First-principles data

compound & space group & system & experiment & theory & remark & mean atomic volume [A^3/atom] \\
\hline
TaTi2 & P63/mmc & - & - & DFT-HSE06 & - & 17.3 \\
PdIrMnTi & P4$_2$/mmc & - & - & r²SCAN+rVV10 & - & 14.5 \\
PdTiSc & P-62m & - & - & DFT-PBEsol & - & 18.2 \\
tetragonal perovskite SnSrO$_3$ & - & +3% biaxial strain in the (001) plane & unstrained SnSrO3 (Pnma): volume 13.13 Å³/atom (diffraction) & N12 & - & 13.7 \\
IBrCl$_2$ & P-1 & - & - & HSE06+D3(BJ) & - & 31.1 \\
B2 CoSi & - & spins alternating (001) planes & - & DFT-PBEsol & - & 10.5 \\
CuSiP$_2$ & I-42d & -2.4% uniaxial strain along [100] & - & DFT-PBEsol & - & 17.6 \\
MnCa$_2$O$_4$ & I4/mmm & - & - & DFT-r2SCAN & not the ground state & 11.6 \\
cubic Laves phase PbAu$_2$ & - & -1% biaxial strain in the (001) plane & unstrained PbAu2 (Fd-3m): volume 20.75 Å³/atom (diffraction) & DFT (LDA) & - & 20.4 \\
ScZn$_2$PN$_4$ & I-4 & - & - & DFT-PBEsol & - & 11.3 \\
Zn$_3$Hg$_2$PbSe$_6$ & Pmm2 & - & - & DFT-PBEsol & - & 26.8 \\
Pd$_6$SiC$_2$ & P-6 & - & - & PET-MAD-S 1.6 (machine-learned potential) & - & 12.7 \\
In$_4$SbSe$_3$ & I4/mmm & -1% biaxial strain in the (001) plane & - & PET-OMAD-S (machine-learned potential) & - & 24.7 \\
Zn$_2$MgO$_3$ & P3m1 & +2.4% uniaxial strain along [11-20] & - & rigid-ion Morse (force field) & - & 11.8 \\
Co3PtNi2 & P2/m & +0.75% uniaxial strain along [010] & - & EAM (force field) & - & 11.5 \\
Al$_4$Ag$_5$ & P-1 & +0.75% uniaxial strain along [001] & - & DFT-r2SCAN & - & 16.4 \\
C$_{16}$H$_{12}$O$_2$S$_9$ & P-1 & - & volume 12.78 Å³/atom (150 K, diffraction) & MACE-MPA-0+D3(BJ) (machine-learned potential) & - & 13.2 \\
Pd$_2$ZrLaGe$_2$ & P-3m1 & - & - & MACE-MPA-0 (machine-learned potential) & - & 20.4 \\
Sn$_2$Ge$_5$Se$_3$Te$_4$ & Cm & +2% biaxial strain in the (100) plane & - & DFT-r2SCAN & - & 29.5 \\
ZrSc$_4$O & C2/c & +4.5% uniaxial strain along [100] & - & DFT-PBEsol & - & 19.5 \\
zircon-type VBiO$_4$ & - & +1.2% biaxial strain in the (001) plane & unstrained VBiO4 (I41/amd): volume 14.63 Å³/atom (diffraction) & PET-OMat-S (machine-learned potential) & - & 15.1 \\
Co$_6$Hf$_4$Mg$_3$Ca & Pm & - & - & DFT-PBEsol & - & 16.1 \\
Pb$_5$CoGd & P4/mmm & -1% biaxial strain in the (001) plane & - & DFT-PBEsol & - & 25.2 \\
Bi$_3$As$_5$Te$_6$ & Pm & -1% biaxial strain in the (001) plane & - & N12 & - & 29.1 \\